First-principles data

[GGA-PBEsol] monoclinic Co5 Fe2 Ni5 in C2/m, biaxially strained by -1% in the (010) plane: average DOS within approximately ±0.4 eV of the Fermi level = 1.052 states/eV per atom, DOS spin polarization near E_F = -53.75 %, largest atomic spin magnetic moment = 2.633 μ_B, strain energy E_s = 1.913 meV atom⁻¹, average in-plane normal stress (+ tensile, − compressive) = -3.068 GPa
[vdW-DF] CO2 in P42/mnm: average volume per atom = 14.7 Å³ per atom; vs experiment: CO2 (Pa-3): volume 14.82 Å³/atom (150 K, diffraction)
[MGGAC] tetragonal In1 Ni1 Pt6 in P4/mmm, biaxially strained by +1% in the (100) plane: average DOS within approximately ±0.2 eV of the Fermi level = 1.192 states/eV per atom
[GGA-PBEsol] Hf3Si in Pmmn, on the lattice of Ti3Si: average DOS within approximately ±0.2 eV of the Fermi level = 0.515 states/eV per atom
[HSE06+D3] CuC2N3 in Cmcm, +2% uniaxial strain along [001], other dimensions held: calculated E_gap = 3.88 eV
[r²SCAN] tetragonal Ca5 Cd4 Sn1 in P4/mmm (remark: doubtful: the k-mesh, or the interpolation on it, may be too coarse): unit cell dimension a = 3.798 angstrom, unit-cell parameter c = 19.26 angstrom
[LAK] epsilon-Co3N, nonmagnetic calculation (remark: doubtful: it includes the strain energy of another functional's geometry): energy difference ΔE relative to the calculation started from ferromagnetic (FM) order = 348.4 meV per Co atom
[MACE-MPA-0 (machine-learned potential)] tetragonal Ag4 Al2 La1 in I4/mmm: arithmetic mean of the Voigt and Reuss shear moduli = 24.33 GPa, Hill-averaged Young's modulus = 66.22 GPa, elastic constant C11 = 106.0 GPa, elastic constant C12 = 79.72 GPa, elastic constant C13 = 44.21 GPa, elastic constant C33 = 165.6 GPa
[r²SCAN] IrPdGe in P4/nmm, +2% biaxial strain in the (100) plane (remark: doubtful): strain energy E_s = 8.642 meV atom⁻¹
[LDA] Ti2FeCo in P4/mmm, on the lattice of Ti2FeIr: net spin moment = 0.13 Bohr magnetons per atom
[r²SCAN] hexagonal Al2 Ba1 Fe2 O7 in P6_3/m, at a pressure of 4.5 GPa: arithmetic mean of the Voigt and Reuss shear moduli = 73.80 GPa, Hill-averaged Young's modulus = 193.4 GPa, elastic constant C11 = 261.2 GPa, elastic constant C12 = 134.5 GPa, elastic constant C13 = 104.2 GPa, elastic constant C33 = 321.6 GPa
[r²SCAN] RhPt2AlGa in Cmmm, +1.2% biaxial strain in the (100) plane: longest Al bond length in the first coordination shell = 2.596 angstrom, ε_⊥ (normal to the (100) plane) = -1.100 %